DFT results

1. CuZnS2 [P3m1], (11-20) surface, 5.5 Å film: DFT (PBEsol) work function φ 5.77 eV
2. NiAl [P213], (110) surface, 9.8 Å film: DFT (PBEsol) work function φ 4.40 eV [experiment: NiAl (CsCl structure (B2), Pm-3m): work function 4.81 eV ((110) face, photoemission low-energy cutoff)]
3. Ga2AlAsSb2 [I-4m2], (100) surface, 5.3 Å film: DFT (PBEsol) work function φ 4.36 eV
4. ZrN, (10-10)-oriented film, approximately 11 Å thick, with P on the outermost N sites: DFT-LDA work function φ 4.97 eV
5. V2N(110) surface [I41/amd], d_slab = 7.0 Å: vdW-DF2 work function φ 3.43 eV
6. YCuAsP(100) surface [P4/nmm], d_slab = 5.7 Å: DFT (PBEsol) work function φ 4.40 eV
7. Hf3CN2 [Immm], (010) surface, 6.9 Å film: DFT (PBEsol) work function φ 2.48 eV
8. beta-ZrSi(001) surface [Cmcm], d_slab = 13.1 Å: DFT (PBEsol) work function φ 3.64 eV